Calculated properties

akimotoite (magnesium metasilicate)
functional: PBE+D3(BJ)
calculated lowest direct bandgap: 5.887 eV
lab value: MgSiO3 (enstatite, Pbca): band gap = 8.8 eV (300 K, normal-incidence specular reflectance)

InAlSn2O6 (space group R3), (0001)-plane biaxial strain: -0.5%
functional: PET-OMat-S+D3(BJ) (machine-learned potential)
average volume per atom: 12.4 Å3/atom

MgZn3O4 (space group P3m1), +2% biaxial strain in the (0001) plane
functional: HSE06@PBE
calculated lowest direct bandgap: 2.985 eV
lab value: MgZn3O4 (alloy, P63mc): band gap = 3.83 eV (film, optical absorption)

NaBaHfBiO6 (space group P4/nmm)
functional: PBE
average volume per atom: 14.7 Å3/atom

CoNi2Si6 (space group I4/mmm), (110)-plane biaxial strain: +1%
functional: SevenNet-l3i5 (machine-learned potential)
average volume per atom: 13.2 Å3/atom

ordered Cd0.25Zn0.75O (space group Cm), under 8 GPa
functional: PBE
mh* (harmonic average over directions): 0.258 m₀

HfVTe4, 2D sheet
functional: PW91
density of states within about 0.2 eV of the Fermi energy: 0.505 states/eV per atom
near-EF spin polarization: 55.36 %
largest atomic spin magnetic moment: 1.384 μ_B

CaBeTiPb2 (space group P4/nmm)
functional: PBE
calculated bandgap: 0.00 eV

CsGe3P3 (space group Pmc21)
functional: LDA
mh* (harmonic average over directions): 1.022 m₀

L11 PtCu
functional: EAM (force field)
average volume per atom: 12.8 Å3/atom

rock-salt NaCl (space group Fm-3m)
functional: PBE
average volume per atom: 23.1 Å3/atom
lab value: volume = 21.99 Å³/atom (293 K, diffraction)

ordered W0.5Mo0.5 (space group Cmmm), (010)-plane biaxial strain: -1.5%
functional: LAK
remark: doubtful
strain energy per atom: 11.72 meV atom⁻¹

ThBiSe (space group P4/nmm)
functional: PBEsol+SOC
remark: doubtful: it includes the strain energy of another functional's geometry
ΔHf: -1.08 eV per atom

AlB2N2P (space group Cm), -1.5% axial strain in the [001] direction
functional: PBE+D3(BJ)
remark: doubtful: the result may have an error that comes from the set-up or the analysis
maximum first-shell bond length around aluminum: 1.872 Å

SnSi3CGe3 (space group Cm), -1.2% axial strain in the [001] direction
functional: GFN1-xTB (tight binding)
average volume per atom: 20.4 Å3/atom

ordered Hf0.5Zr0.5O2 (space group P21/m), (010)-plane biaxial strain: -1.5%
functional: PET-MAD-S 1.6 (machine-learned potential)
average volume per atom: 11.0 Å3/atom

K2AgBi (space group Cmcm), -1.5% axial strain in the [100] direction
functional: WC
calculated lowest direct bandgap: 0.965 eV

AsVTe4 (space group Cmmm), under 0.5 GPa
functional: PBEsol
calculated bandgap: 0.00 eV

Cs3Cu8Se6 (space group C2/m), (001)-plane biaxial strain: +0.5%
functional: PBEsol
average volume per atom: 21.7 Å3/atom
lab value: unstrained Cs3Cu8Se6 (C2/m): volume = 22.98 Å³/atom (diffraction)

HfSi (hafnium monosilicide) (space group Cmmm)
functional: LDA
remark: without LO-TO splitting
top zone-centre optical mode: 322 cm⁻¹

ordered W0.75Mo0.25O3 (space group Pmm2), +1.5% axial strain in the [010] direction
functional: SevenNet-0 (machine-learned potential)
strain energy per atom: 1.861 meV atom⁻¹
stress along the uniaxial loading direction (positive for tension): 2.772 GPa

Pb2BiTaO6 (space group Amm2), ε_biax = +2.4% in the (001) plane, all other strains zero
functional: PBE
remark: doubtful
conduction-band effective mass: 0.54 m₀

BaSrZrPbO6 (space group F-43m)
functional: PBE
average volume per atom: 15.6 Å3/atom

La3FeAl2O9 (space group Cmmm), ε_biax = +4.5% in the (001) plane, all other strains zero
functional: PBEsol
calculated bandgap: 0.00 eV

InAlO3 (space group P63/mmc), ε_biax = +2% in the (10-10) plane, all other strains zero
functional: LDA
calculated lowest direct bandgap: 2.495 eV

CdZn3SO3 (space group Pm), +1.5% biaxial strain in the (001) plane, other dimensions held
functional: HSE06@PBE
calculated bandgap: 1.45 eV

Nb3Te4 (space group P63/m)
functional: PBE
density of states within about 0.4 eV of the Fermi energy: 0.435 states/eV per atom

GeSi2O6 (space group C2), +1.2% axial strain in the [001] direction
functional: PBEsol
strain energy per atom: 0.389 meV atom⁻¹
stress along the uniaxial loading direction (positive for tension): 1.070 GPa

YVCoAg (space group Amm2)
functional: SevenNet-0 (machine-learned potential)
lowest Γ-point phonon frequency excluding acoustic modes (imaginary reported as negative): 77.54 cm⁻¹

ZrPtS4 (space group P2/m), -1.5% biaxial strain in the (100) plane
functional: PBE+D3(BJ)
cell length a: 5.694 Å
lattice constant b: 3.557 Å
c-axis length: 5.745 Å
density ρ: 5.923 g/cm^3
mean nearest-neighbour distance: 2.446 Å
shortest Pt–X distance (X in the first shell): 2.415 Å

AgBr (silver(I) bromide) (space group Fm-3m)
functional: LDA
remark: without LO-TO splitting
top zone-centre optical mode: 98 cm⁻¹
lab value: highest zone-centre phonon = 79 cm⁻¹ (290 K, far-infrared reflection)

Heusler AuCuZn2 (space group Fm-3m)
functional: PBE
cell length a: 6.163 Å
density ρ: 11.10 g/cm^3
mean nearest-neighbour distance: 2.669 Å
shortest Au–X distance (X in the first shell): 2.669 Å
maximum first-shell bond length around gold: 2.669 Å
lab value: a = 6.112 Å (Cu2MnAl type)